formula & space group & functional & remark & volume [Å3/atom] & experiment \\
\hline
arsenopyrite-type RhP2 & P21/c & SevenNet-l3i5 (machine-learned potential) & - & 15.3 & - \\
Zr6Ti12O & R-3m & DFT (r2SCAN) & - & 18.5 & - \\
GaNiPdSc & F-43m & DFT (r2SCAN) & - & 14.7 & - \\
Al₁₂AuPtSr₂ & I4/mmm & DFT (r2SCAN) & - & 20.2 & - \\
Ge₂P₂PdSi & P1 & HISS & - & 17.8 & - \\
K2PbSSe & P21/m & DFT (r2SCAN) & - & 36.5 & - \\
CsCl-type FH₄N & - & vdW-DF3-opt2 & - & 5.8 & FH4N (P63mc): volume 10.17 Å³/atom (diffraction) \\
InSiTe3 & P-31m & rev-vdW-DF2 & - & 31.3 & - \\
InNSc₂Y & P4/mmm & DFT (PBEsol) & - & 18.7 & - \\
Hg₄SSeTe₈Zn₆ & Cm & Stillinger-Weber (force field) & - & 29.0 & - \\
Ti3Ru2Cu & P4/mmm & SOGGA & - & 14.0 & - \\
Pt5PdCo4Ni2 & Imm2 & EAM (force field) & - & 12.8 & - \\
TaNiAl2 & P4/mmm & DFT (r2SCAN) & - & 14.1 & - \\
Cd2SeTe & Pmc21 & hybrid DFT (HSE06) & - & 32.1 & - \\
Co₂Cu₄Pt & P1 & EAM (force field) & - & 11.6 & - \\
AlCaCu & Pnma & DFT (PBEsol) & - & 19.3 & - \\
Ba₂Ca₇Se₃Te₆ & Cm & DFT (PBEsol) & - & 31.5 & - \\
CdSe₂Te₂Zn₃ & P3m1 & DFT (r2SCAN) & - & 27.1 & - \\
Ba₂CuLiP₂ & P-6m2 & DFT (r2SCAN) & - & 24.4 & - \\
Ge₃SSe₅ & P31m & rev-vdW-DF2 & - & 22.4 & - \\
GeLi₂PbS₂Se₂ & P2 & DFT (r2SCAN) & - & 22.5 & - \\
I₆MgPb₂ & C2/m & MACE-MPA-0+D3(BJ) (machine-learned potential) & - & 39.7 & - \\
Cd₃S₂Se₃TeZn₃ & Pm & Stillinger-Weber (force field) & - & 25.1 & - \\
RuWO5 & Amm2 & DFT (PBEsol) & - & 12.8 & - \\
PtTa₂ & I4/mcm & BLYP & - & 18.4 & - \\
Pb₃Se₂Te & P-3m1 & DFT (r2SCAN) & - & 31.2 & - \\
HfTi3C2N2 & R3m & MACE-MPA-0 (machine-learned potential) & - & 10.5 & - \\
ZrAuAl2 & Cmcm & DFT (r2SCAN) & - & 17.8 & - \\
LaNiAl4Ge2 & R-3m & DFT (r2SCAN) & - & 19.5 & - \\
ordered Sr₀.₅Ca₀.₅O₂ & C2/m & DFT (r2SCAN) & doubtful: it relaxed to a cell whose proportions differ from the given one's by over 8% & 13.7 & - \\
Mg₅TaZr₃ & Imm2 & DFT (r2SCAN) & - & 22.1 & - \\
CuLaS₂ & P3m1 & MACE-MPA-0 (machine-learned potential) & - & 23.2 & CuLaS2 (P21/c): volume 20.70 Å³/atom (diffraction) \\